Q: What does GGA-PBE give for SrNb2O6 (space group P4/mmm) (+2.25% biaxial strain in the (001) plane)?
A: The mean high-frequency relative permittivity is 6.127, the direction-averaged n(0) is 2.475 and the n$_{e}$ − n$_{o}$ is -0.020.

Task: estimate the GGA-PBE result for ordered Sc$_{0.6}$Al$_{0.2}$Ga$_{0.2}$N (space group Imm2, No. 44) ((010) in-plane biaxial strain of +2.25%) (remark: doubtful).
Answer: mean high-frequency relative permittivity 9.166 and direction-averaged n(0) 3.028

Task: estimate the GGA-PBEsol result for cubic BaZrO3 (space group Pm-3m) (+1.6% uniaxial strain along [111]).
Answer: mean high-frequency relative permittivity 4.920
As measured, unstrained BaZrO3 (Pm-3m) has an electronic permittivity of 4.

Task: estimate the GGA-PBEsol result for half-Heusler HfNiSi ((001) in-plane biaxial strain of -3%) (remark: doubtful).
Answer: mean high-frequency relative permittivity 19.85 and direction-averaged n(0) 4.455

Task: estimate the GGA-PBE result for AlSb (space group F-43m) (+1.5% uniaxial strain along [001]).
Answer: mean high-frequency relative permittivity 11.80
Experimentally, unstrained AlSb (F-43m) has an electronic permittivity of 10.24.

Task: estimate the r²SCAN result for willemite-II trisilicon tetranitride ((001) in-plane biaxial strain of -1%).
Answer: mean high-frequency relative permittivity 4.377
Measurements on unstrained Si3N4 (amorphous) find an electronic permittivity of 3.8.

Task: estimate the GGA-PBEsol result for ordered Ga$_{0.5}$Al$_{0.5}$As (space group P3m1, No. 156) (keeping the GaAlP$_{2}$ lattice) (remark: doubtful).
Answer: mean high-frequency relative permittivity 10.42 and direction-averaged n(0) 3.228

Q: What does GGA-PBE give for HfSiC$_{2}$ (space group P3m1, No. 156) (+2.25% [1$\bar{1}$00]/[0001] shear strain) (remark: doubtful)?
A: The mean high-frequency relative permittivity is 11.32 and the direction-averaged n(0) is 3.364.

Task: estimate the GGA-PBE result for Ti$_{2}$Si$_{3}$C$_{5}$ (space group R3m, No. 160) (keeping the Zr$_{2}$Si$_{3}$C$_{5}$ lattice) (remark: doubtful).
Answer: mean high-frequency relative permittivity 12.83 and direction-averaged n(0) 3.582

Task: estimate the GGA-PBE result for monoclinic NaOH (space group P21/m) (-3% uniaxial strain along [100]).
Answer: mean high-frequency relative permittivity 2.335 and direction-averaged n(0) 1.528
When unstrained NaOH (orthorhombic, Cmcm) is measured, the refractive index is 1.457 (at 589 nm, least principal value).

Q: What does r2SCAN+D3(BJ)-ATM give for ordered Ge$_{0.5}$Si$_{2.5}$N$_{4}$ (space group I$\bar{4}$, No. 82) ((100) in-plane biaxial strain of +3%)?
A: The mean high-frequency relative permittivity is 4.618 and the direction-averaged n(0) is 2.149.

Task: estimate the GGA-PBE result for wurtzite cadmium monosulfide (space group P6$_{3}$mc, No. 186) ((0001) in-plane biaxial strain of +0.75%) (remark: doubtful).
Answer: mean high-frequency relative permittivity 6.208 and direction-averaged n(0) 2.492
In experiments on unstrained CdS (wurtzite, P63mc), the electronic permittivity is 5.32 (298 K) and the refractive index is 2.506 (at 589 nm, 293 K).

Q: What does GGA-PBEsol give for Mg$_{2}$CdZn$_{3}$O$_{6}$ (space group Cm, No. 8) (remark: doubtful)?
A: The mean high-frequency relative permittivity is 4.511 and the direction-averaged n(0) is 2.124.

Task: estimate the GGA-PBEsol result for YScBN$_{3}$ (space group Imm2, No. 44) (remark: doubtful).
Answer: mean high-frequency relative permittivity 10.11 and direction-averaged n(0) 3.180

Task: estimate the GGA-PBEsol result for CsGeBrI2 (space group Cm) (remark: doubtful).
Answer: mean high-frequency relative permittivity 5.570 and direction-averaged n(0) 2.360

Task: estimate the PBE+D3(BJ) result for elemental selenium (space group P3$_{1}$21, No. 152) (+2% strain applied along the [11$\bar{2}$0] axis) (remark: doubtful).
Answer: mean high-frequency relative permittivity 20.33 and direction-averaged n(0) 4.509
In experiments on unstrained Se (P3121), the electronic permittivity is 6.6 (in the basal plane, crystalline, infrared). In experiments on unstrained Se (trigonal, class 32, P3121), the refractive index is 2.737 (single crystal, at 1150 nm, in the basal plane).